Computed values

[r²SCAN+rVV10] Na₄P₂S₇ [Cm]: total magnetic moment per atom = 0.0 μB per atom
[r2SCAN] Cs₂BiInCl₆ [Fm-3m]: volume per atom = 36 Å³ per atom
[HSE06] 2H-AuAlO₂ [P6₃/mmc]: ΔHf = -1.9 eV atom⁻¹
[PBE+U] HgVCl₄ [Imma]: ΔHf = -1.2 eV atom⁻¹
[a fit to the RPA's screening (on r²SCAN's bands)] Sr₂SeS [R-3m]: range-separation parameter μ = 1.23 Å⁻¹
[HSE06] KAg₂VS₄ [I-42m]: calculated smallest direct band-gap energy Eg,dir = 0.44 eV
[r2SCAN] NaGaGe [P6₃/mmc]: ΔHf = -0.2 eV atom⁻¹
[r²SCAN+D4] Te₂SO₇ [Pmn2₁]: volume per atom = 14 Å³ per atom; vs observed: volume 14.33 Å³/atom (diffraction)
[r2SCAN] Ni₃Pd₃SiAs₂ [P-62m]: incompressibility = 172 GPa
[PBEsol] NpCoB4 [Pbam]: theoretical density = 10.29 g/cm³, DOS at the Fermi level = 0.51 per eV per atom
[r²SCAN with spin-orbit coupling] AgAuF₄ [C2/m]: VB-edge spin splitting Δv from r2SCAN = 0.000 meV, Rashba parameter at the VBM (r2SCAN) = 0.00 eV Å, CBM spin splitting (r2SCAN) = 0.000 meV, r2SCAN Rashba coefficient αR at the CBM = 0.00 eV Å, ΔE_valley (VBM, r2SCAN) = 0.000 meV
[r²SCAN+rVV10] MgSi(OH)₆ [P1]: theoretical density = 2.71 g/cm³, ΔE vs. competing phases = 36 meV/atom, cohesive energy (E_coh) = 4.47 eV atom⁻¹
[r2SCAN] UCoGe [Pnma]: ΔHf = -0.4 eV atom⁻¹
[r²SCAN+rVV10] PdGeS [Pmn2₁]: volume per atom = 18 Å³ per atom
[r²SCAN+U+rVV10] CrTi3O6 [Ia-3]: theoretical density = 4.53 g/cm³
[r2SCAN] Li₂TcCl₆ [P-31c]: theoretical density = 2.82 g/cm³, cohesive energy (E_coh) = 3.39 eV atom⁻¹
[r2SCAN] Ag2CdFe2Se5 [Cmc21]: volume per atom = 25 Å³ per atom
[r²SCAN+rVV10] Cs₂TiVCl₆ [P-3m1] (remark: the magnetic order is undecided): maximum magnetic moment on an individual atom = 2.34 μ_B, volume magnetization μ0M = 0.00 T, magnetic energy difference ΔE = E_other − EFM (lowest-energy other order) = -143 meV per magnetic atom
[r2SCAN] KVN₂ [Cmce]: total magnetic moment per atom = 0.0 μB per atom
[PBE] YAuAl₃ [I4mm]: ΔHf = -0.6 eV atom⁻¹
[r²SCAN+rVV10] CaAgN [I4/mmm]: total magnetic moment per atom = 0.0 μB per atom
[r2SCAN] Cs₂Zn₂(SO₄)₃ [P1]: calculated smallest direct band-gap energy Eg,dir = 4.91 eV
[HSE06] Ca2BeN2 [C2/m]: calculated band gap = 2.3 eV
[DD-RSH-CAM with spin-orbit coupling] LuAlB₂O₆ [C2/c]: calculated lowest direct band-to-band transition energy minus band gap in DD-RSH-CAM = 0.19 eV